DFT results

hexagonal manganese bismuth (P63/mmc)
functional: WC
density of states within about 0.2 eV of the Fermi energy: 0.469 states/eV per atom
spin polarization near the Fermi level: -0.61 %
maximum spin magnetic moment on a single atom: 3.544 Bohr magnetons
measured: ordered moment = 3.8 μB (NiAs type, powder, for Mn, 293 K, magnetic form factor extrapolated to zero scattering vector, neutron diffraction)

alpha-lithium nitride, neutral Li vacancy (2-fold site), +1% biaxial (0001) strain, 32-atom supercell, Li-rich conditions
functional: LDA
remark: doubtful: it includes the strain energy of another functional's geometry
ΔEf: 3.10 eV

monoclinic NaRbH2O2 (Pm)
functional: HSE06@PBE
calculated widest DOS gap near the Fermi level EF: 4.312 eV
calculated E_gap (HOMO-LUMO): 4.312 eV

rhombohedral Sn4As3 (R-3m), neutral As vacancy (site 1 of 2), 28-atom supercell, Sn-rich conditions
functional: LDA
remark: doubtful: it includes the strain energy of another functional's geometry
ΔEf: 1.21 eV

AuBr (P42/ncm), sheet, 2 layers
functional: HSE06@PBE
calculated direct band gap: 2.636 eV

(11-20) trigonal platinum ditelluride surface (P-3m1), 6.1 Å slab
functional: MACE-MPA-0 (machine-learned potential)
surface energy γ: 0.60 J m⁻²

rhombohedral Sn3ZrS8 (R-3m), neutral interstitial Zr, cell size N_atoms = 24
functional: PBE
displacement d_max of the most displaced host atom: 3.576 Å

BAs (P3m1), sheet, 3 layers
functional: LDA
calculated direct band gap: 0.590 eV
measured: bulk BAs (F-43m): smallest direct gap = 4.12 eV (298 K, ellipsometry)

hexagonal aluminum monoxycarbide (P-6m2)
functional: r2SCAN
a-axis length: 3.443 Å
unit cell dimension c: 4.051 Å

(0001) beta-germanium(IV) nitride surface, 4.6 Å slab
functional: PBE0@PBE
electron affinity: 4.93 eV

(010) orthorhombic SnSiO4 surface (Cmmm), 9.6 Å slab
functional: PBE
remark: doubtful: it includes the strain energy of another functional's geometry
surface energy γ: 1.18 J m⁻²

monoclinic AlGaO3, N atom occupying an O lattice site (next to 3 Al and 1 Ga), 5.56% N-doped
functional: PBE
total magnetization of the cell: 1 Bohr magnetons
maximum spin magnetic moment on a single atom: 0.441 Bohr magnetons

tetragonal MoGeSi (I4mm)
functional: PET-MAD-S 1.6 (machine-learned potential)
remark: without LO-TO splitting
highest phonon wavenumber at q = 0 (without LO–TO splitting): 343 1/cm

C11b Ni2Ta
functional: PBE
calculated VBM–CBM gap: 0.00 eV

ScGaO3 (C2/m)
functional: PBE
calculated VBM–CBM gap: 3.58 eV

(11-20) CuPt-ordered GaInSb2 surface, 4.5 Å slab
functional: LDA
remark: doubtful: it includes the strain energy of another functional's geometry
surface energy γ: 0.49 J m⁻²

2H-WSSe, freestanding sheet, 3 layers thick
functional: PBE
remark: doubtful
electron affinity: 3.33 eV

(10-10) trigonal Pb3SeTe2 surface (P-3m1), 7.8 Å slab
functional: PBEsol
calculated direct band gap: 0.645 eV

PdNiSi2 (Pmn21), (100) surface, 5.1 Å film
functional: PBEsol
surface energy γ: 1.72 J m⁻²

trigonal Ti3O (P-31c), neutral Ti vacancy, cell size N_atoms = 48
functional: GFN1-xTB (tight binding)
calculated E_gap (HOMO-LUMO): 0.000 eV

Sb4S3Se3 (P2/m), sheet, 2 layers
functional: PBE+D3
electron affinity: 4.97 eV

tetragonal Zn5S4Te (I-4m2)
functional: LDA
remark: without LO-TO splitting
highest phonon wavenumber at q = 0 (without LO–TO splitting): 327 1/cm

Sc3In2AlN6 (P4mm), neutral Sc vacancy (site 2 of 3), 48-atom cell, from the pure elements
functional: vdW-DF2
remark: doubtful: it includes the strain energy of another functional's geometry
ΔEf: 7.16 eV

beta-GaS (P63/mmc)
functional: r²SCAN+D3(BJ)
calculated VBM–CBM gap: 1.83 eV
measured: band gap = 2.59 eV (beta polytype, hexagonal, 77 K)

MgSn2SSe2 (P-3m1), neutral Sn-on-S antisite, 24-atom cell, from the pure elements
functional: r2SCAN
ΔEf: 2.29 eV

Si2CGe (Pmn21)
functional: PBEsol
a-axis length: 3.383 Å
lattice parameter b: 7.171 Å
unit cell dimension c: 4.875 Å
theoretical density: 3.954 g/cc
mean NN distance: 2.020 Å
shortest nearest-neighbor distance: 1.911 Å

(010) orthorhombic TiZrSi2 surface (Pmn21), 6.7 Å slab
functional: PBEsol
mean NN distance: 2.480 Å
height difference between the highest and lowest nuclei in the film: 5.148 Å
shortest nearest-neighbor distance: 2.398 Å

orthorhombic MoWNb2S8 (Pmm2), Fe atom occupying a Mo lattice site, 1 in every 4 substituted
functional: GFN1-xTB (tight binding)
density of states within about 0.4 eV of the Fermi energy: 0.514 states/eV per atom

(100) orthorhombic NiTiSi2 surface (Pmn21), 3.8 Å slab
functional: r2SCAN
remark: doubtful: it includes the strain energy of another functional's geometry
surface energy γ: 1.58 J m⁻²

2H beta-gallium(II) selenide, freestanding sheet, 3 layers thick
functional: PBE0@PBE
ionisation energy: 6.04 eV
measured: GaSe (phase not stated): ionisation energy = 5.4 eV

tetragonal TiHf3CN3 (P4mm), Nb atom occupying a Hf lattice site (next to 4 C and 2 N), 8.33% Nb-doped
functional: rSCAN
density of states within about 0.4 eV of the Fermi energy: 0.304 states/eV per atom

chalcopyrite magnesium silicon phosphide, neutral antisite Si on the P sublattice, 32-atom host supercell, chemical potentials taken from the elemental phases
functional: PBE
ΔEf: 2.13 eV